Calculated properties

CuAl₄ (C2/m), at 10 gigapascals by DFT (PBE) → cell volume per atom 14.1 Å³ per atom
AgScTe₂ (P4/mmm), at 1 gigapascals by DFT (PBE) → cell volume per atom 25.9 Å³ per atom
HfZrN₂O (Cm) by MACE-MPA-0 (machine-learned potential) → cell volume per atom 12.3 Å³ per atom
orthorhombic silicon diselenide (Ibam) by PBE+D3(BJ) → cell volume per atom 27.1 Å³ per atom; vs observed: volume 28.25 Å³/atom (diffraction)